DFT results

## Ti-Mo-Co compound TiMoCo6 (#187)
DFT-PBEsol results
average volume per atom: 11.0 Å3/atom

## MnP-type NiSi, (001) plane strained biaxially by -2%
PET-OMAD-S (machine-learned potential) results
average volume per atom: 11.6 Å3/atom
experiment: unstrained NiSi (Pnma): volume 12.15 Å³/atom (diffraction)